When a (100) slab of Hf2ZrN (#65) is calculated with r²SCAN, the adsorption energy of F by r2SCAN is -3.075 eV.
We ran r²SCAN on ZrNbAg (P4/nmm) and found that its shear modulus is 45 GPa and its Young's modulus is 120 GPa.
We ran r2SCAN+U on CuAs2O6 (#12) and found that its density is 5.76 g/cm³ and its energy above competing phases is -16 meV/atom.
We ran r²SCAN on NbBe4 (#139) and found that its shear modulus is 130 GPa and its Young's modulus is 304 GPa.
When PdPt2Bi2 (#166) is calculated with r²SCAN, the magnetic moment is 0.00 μB per atom.
We ran optB86b-vdW on GeSi2As3 (C2/m) and found that its density is 4.26 g/cm³ and its energy above competing phases is -1 meV/atom.
We ran r²SCAN on Sc4Hf3O12 (#2) and found that its shear modulus is 82 GPa and its Young's modulus is 217 GPa.
When ordered In0.75Ga0.25N (#8) is calculated with r²SCAN, the shear modulus is 65 GPa and the Young's modulus is 171 GPa.
We ran r²SCAN on Ti2Ir6B (Fm-3m) and found that its volume is 13.7 Å³ per atom.
We ran r2SCAN+rVV10 on the (10-13) surface of Bi2Mg4O9 (P-3c1) and found that its surface energy is 1.60 J/m².
We ran r²SCAN on Zr2CdIn (#65) (remark: 58% if the elements aren't told apart) and found that its share of the equilibrium shape on its main form of face is 30.4 %.
When ordered Sb2Te2.5S0.5 (#8) is calculated with HSE06 with spin-orbit coupling, the excess of the least direct gap over the band gap by HSE06 with spin-orbit coupling is 0.00 eV and the narrowing of HSE06's band gap by spin-orbit coupling is 0.27 eV.
When the (111) surface of CeRuGa2 (Cmcm) (sites: 2) is calculated with RPA, on RPBE's structures, the adsorption energy of CO in the RPA is -1.22 eV.
We ran r²SCAN on Cu4ZnGe2S7 (#9) and found that its volume is 18.4 Å³ per atom.
We ran vdW-DF3-opt2 on Hf3Te2 (#139) and found that its magnetic moment is 0.00 μB per atom.
We ran a learned potential (on structures that it relaxed and DFT didn't) on alpha-Mg2SiO4 (ion: H, by: interstitial, directions: 3) and found that its migration barrier for interstitial H in all three directions, by a learned potential is 1.142 eV.
We ran r²SCAN on Y2CuIn8 (P4/mmm) and found that its volume is 23.6 Å³ per atom.
When SrTe2 (I4/mcm) is calculated with r2SCAN+rVV10, the energy of the cheapest swap of two unlike atoms is 3.63 eV.
When CaV3O8 (#11) is calculated with r²SCAN, the volume is 12.5 Å³ per atom.
We ran r2SCAN+rVV10 on BaAgInSn2 (#107) and found that its bulk modulus is 52 GPa.
We ran r²SCAN on rutile IrO2 and found that its shear modulus is 109 GPa and its Young's modulus is 290 GPa.
We ran PBEsol on SrRh2B2 (#70) and found that its volume is 14.8 Å³ per atom. Measurements on it find a volume of 15.02 Å³/atom (diffraction).
When Ta5Si3F (#193) is calculated with r²SCAN, the volume is 14.8 Å³ per atom.
We ran r²SCAN on Mo3B2 (P4/mbm) and found that its shear modulus is 185 GPa and its Young's modulus is 465 GPa.